## La$_6$IrO$_{12}$ (lanthanum iridium oxide) (R$\bar{3}$, No. 148), uniaxially strained by +0.8% along [0001]
DFT (PBEsol) results
total magnetic moment per atom: 0.16 μB per atom

## CsRb$_2$MnO$_4$ (cesium rubidium manganese oxide) (I$\bar{4}$, No. 82), using the CsRb$_2$ReO$_4$ cell parameters
HLE17 results
total magnetic moment per atom: 0.25 μB per atom

## MnWB4 (Immm)
HISS results
total magnetic moment per atom: 0.82 μB per atom

## Co3Ge (Pm-3m)
DFT (LDA) results
total magnetic moment per atom: 0.76 μB per atom

## Pt2NiGa (P4/mmm), +2.25% shear strain between [001] and [100]
DFT (r2SCAN) results
total magnetic moment per atom: 0.22 μB per atom

## VPt3 (Fmmm)
rSCAN results
total magnetic moment per atom: 0.26 μB per atom
experimental value: VPt3 (Pm-3m): saturation moment per atom = 0.025 μB (4.2 K, high-field magnetization to 150 kOe)

## W-Cu compound WCu$_3$ (Pm$\bar{3}$m, No. 221)
DFT (PBEsol) results
total magnetic moment per atom: 0.22 μB per atom

## cubic CdF₆In₂Mn (Fm3̄m)
DFT (PBEsol) results
remark: not the ground state
total magnetic moment per atom: 0.50 μB per atom

## ordered Zr$_{0.5}$Ti$_{0.5}$RuN$_2$ (Pmmm, No. 47)
AM05 results
total magnetic moment per atom: 0.00 μB per atom

## Ta-Mn compound Ta$_2$Mn (I4/mcm, No. 140)
DFT (LDA) results
total magnetic moment per atom: 0.00 μB per atom

## Ta-V-Pt compound TaVPt$_6$ (Cmmm, No. 65)
DFT (PBEsol) results
total magnetic moment per atom: 0.08 μB per atom

## W-Cu compound WCu$_5$ (R32, No. 155)
hybrid DFT (HSE06) results
total magnetic moment per atom: 0.25 μB per atom

## LaCo2Ga2B (P4/mmm)
SCAN+rVV10 results
total magnetic moment per atom: 0.29 μB per atom

## Fe$_6$BSiGe (P$\bar{6}$, No. 174)
r2SCAN+rVV10 results
total magnetic moment per atom: 1.50 μB per atom

## Y-Ti-In compound Y$_2$TiIn$_2$ (Immm, No. 71)
PBEsol+SOC results
remark: doubtful: a missing or small moment may come from starting with too little spin, or none
total magnetic moment per atom: 0.00 μB per atom

## Mn-In-Ga compound Mn$_2$InGa$_2$ (Cmmm, No. 65)
WC results
remark: not the ground state
total magnetic moment per atom: 1.10 μB per atom